crystal & space group & functional & remark & total magnetic moment per atom [μ_B/atom] & experimental value \\
\hline
GdTiO3 & Pnma & r2SCAN+U & - & 1.20 & saturation moment per atom = 1.2 μB (single crystal, magnetometry) \\
Ce$_2$Rh$_3$Si & R-3m, #166 & r²SCAN & - & 0.00 & - \\
ZnBe$_2$N$_2$ & I4/mmm, #139 & HSE & - & 0.00 & - \\
NiAcF$_6$ & C2/m, #12 & r2SCAN+U & the magnetic order is undecided & 0.12 & - \\
Cr7Ni2Sb8 & Cm & r²SCAN & - & 1.34 & - \\
NiPdAs & P-62m, #189 & r2SCAN+rVV10 & - & 0.00 & - \\
NaCrVF$_6$ & Pc, #7 & r²SCAN & - & 0.00 & - \\
K$_5$TlP$_2$S & Imm2, #44 & r2SCAN+rVV10 & - & 0.00 & - \\
Bi$_2$Th$_3$O$_8$I$_2$ & I4/mmm, #139 & r2SCAN+rVV10 & - & 0.00 & - \\
K$_2$Tl$_2$Al$_3$F$_{13}$ & P-1, #2 & r2SCAN+rVV10 & - & 0.00 & - \\
rock-salt YS & Fm-3m, #225 & GGA-PBE & - & 0.00 & - \\
KCu$_3$Si$_4$O$_{12}$ & C2/m, #12 & r²SCAN & the magnetic order is undecided & 0.20 & - \\
NaPtAs & Pnma, #62 & r²SCAN & - & 0.00 & - \\
PtIn4 & I41/amd & GGA-PBE & - & 0.00 & - \\
BaTiSi$_3$O$_9$ & P-6c2, #188 & r²SCAN & - & 0.00 & - \\
LiCaVO$_4$ & I2$_1$2$_1$2$_1$, #24 & r²SCAN & - & 0.00 & - \\
Li$_2$CoSiO$_4$ & Cm, #8 & r2SCAN+U & - & 0.00 & - \\
NaAg$_2$SI & Fmm2, #42 & r2SCAN+rVV10 & - & 0.00 & - \\
Rb$_2$PbMgBr$_6$ & C2/m, #12 & r2SCAN+rVV10 & - & 0.00 & - \\
Sr$_3$IrN & Pnma, #62 & r²SCAN & - & 0.00 & - \\
Li$_2$PdO$_2$ & Immm, #71 & HSE & - & 0.00 & - \\
ZnWN2 & P63/mmc & r²SCAN & - & 0.00 & - \\
RbNiO$_2$ & I-42d, #122 & r2SCAN+U & - & 0.00 & - \\
Lu$_2$Hf$_3$O$_9$ & Cm, #8 & r²SCAN & - & 0.00 & - \\
Nb$_2$Ni$_9$Zn & P-3m1, #164 & GGA-PBEsol & - & 0.00 & - \\
BaMgSi & P6$_3$/mmc, #194 & r²SCAN & - & 0.00 & - \\
DyPd2Sn & Fm-3m & GGA-PBE & 4f moments left out & 0.00 & - \\
Sr$_3$CuZnP$_3$ & R3, #146 & r2SCAN+rVV10 & - & 0.00 & - \\
Mg2MnPI3 & P3m1 & r2SCAN+rVV10 & - & 0.00 & - \\
Al$_2$CO & R-3m, #166 & r²SCAN & - & 0.00 & - \\
Hg$_2$As$_2$PI & C2/c, #15 & r2SCAN+rVV10 & - & 0.00 & - \\
TiRuBe$_2$ & Fm-3m, #225 & r²SCAN & - & 0.00 & - \\